Simulation summary

[r²SCAN] half-Heusler ScNiBi (F-43m): volume = 20.0 Å³/atom
[r²SCAN+rVV10] C2H4O2SeS (Pc): volume = 11.4 Å³/atom; vs expt.: volume 11.87 Å³/atom (173 K, diffraction)
[r²SCAN] Cd₃₁RuSe₃₂ (P1): volume = 22.9 Å³/atom
[r²SCAN+rVV10] Ca3MgTe4 (P4/mmm): volume = 30.6 Å³/atom
[optB86b-vdW] LiCaP (Pnma): volume = 18.7 Å³/atom
[r²SCAN+rVV10] SrY₂Si₃O₁₀ (P1̄): volume = 12.7 Å³/atom; vs expt.: volume 12.83 Å³/atom (diffraction)
[r²SCAN+rVV10] Cu₃VTe₂Se₂ (Cmm2): volume = 23.1 Å³/atom
[HSE06+D3] AgScS2 (R3m): volume = 20.0 Å³/atom
[r²SCAN] MgPtIn (Pnma): volume = 19.2 Å³/atom
[r²SCAN] Ni₂Ir (Immm): volume = 12.0 Å³/atom
[r²SCAN+rVV10] Ga₄SiC₄ (P6₃mc): volume = 11.8 Å³/atom
[HSEsol] In₂SnS (I4̄2d): volume = 29.9 Å³/atom
[r²SCAN+rVV10] tetragonal GeS₂ (I4̄2d): volume = 23.3 Å³/atom; vs expt.: volume 22.88 Å³/atom (diffraction)
[r²SCAN] Cd2Ge2As3P (C2): volume = 24.5 Å³/atom
[r²SCAN] Ti₁₆BC₁₅ (Im3̄m), no spin: volume = 10.2 Å³/atom
[r²SCAN] MnGaAl₂ (I4/mmm): volume = 14.6 Å³/atom
[r²SCAN+rVV10] YRh2 (P63/mmc): volume = 17.4 Å³/atom; vs expt.: YRh2 (Fd-3m): volume 17.56 Å³/atom (diffraction)
[B3LYP] Pb8HfTi15O48 (Cm): volume = 12.4 Å³/atom
[r²SCAN] BaGe7P10 (P1): volume = 22.2 Å³/atom
[r²SCAN] Sc₁₇Mo₃ReO₃₆ (P1): volume = 11.2 Å³/atom
[r²SCAN] Cu₁₆Zn₇CrSn₈Se₂₄S₈ (P1): volume = 22.3 Å³/atom
[r²SCAN+U+rVV10] Cu₂VO₃(PO₄) (Cm): volume = 11.2 Å³/atom
[r²SCAN+rVV10] Cu2ZnIn2S5 (C2221): volume = 20.6 Å³/atom
[r²SCAN] Ba₄CoRe₂O₁₂ (R3̄m): volume = 13.7 Å³/atom